When trigonal PtMnBaO6 (P312) is calculated with CHGNet 0.3.0 (machine-learned potential), the volume per atom is 15.3 Å³/atom. In the lab, CrMgF6 (R-3) shows a volume of 12.29 Å³/atom (diffraction). When trigonal CrMgF6 (P312) is calculated with r²SCAN, the volume per atom is 11.1 Å³/atom. When tetragonal Al4Ni2PtIr (I4mm) is calculated with GGA-PBEsol, the volume per atom is 12.9 Å³/atom. Experimentally, TlCl (Pm-3m) has a volume of 29.68 Å³/atom (diffraction). When cubic thallous chloride (Fm-3m) is calculated with GGA-PBEsol, the volume per atom is 31.6 Å³/atom. We ran r²SCAN on orthorhombic BiMg4SbP2O12 (Amm2) and found that its volume per atom is 12.1 Å³/atom. When tetragonal MoCrB (P4/nbm) is calculated with GGA-PBEsol, the volume per atom is 10.6 Å³/atom. When monoclinic Sr2BaTe3 (C2/c) is calculated with GGA-PBEsol, the volume per atom is 38.0 Å³/atom. When Ti2TaSi6 (C222) is calculated with HSE03, the volume per atom is 14.1 Å³/atom. We ran r²SCAN on orthorhombic Ga2In3As3Sb2 (F222) and found that its volume per atom is 28.7 Å³/atom. When monoclinic CuFe3Sb4Te4 (Pm) is calculated with GGA-PBEsol (remark: not the ground state), the volume per atom is 27.4 Å³/atom. We ran MACE-MPA-0 (machine-learned potential) on tetragonal PdKCsH2 (I4mm) and found that its volume per atom is 25.6 Å³/atom. We ran GGA-PBEsol on tetragonal Ir5VNb4 (P4/mmm) and found that its volume per atom is 15.1 Å³/atom.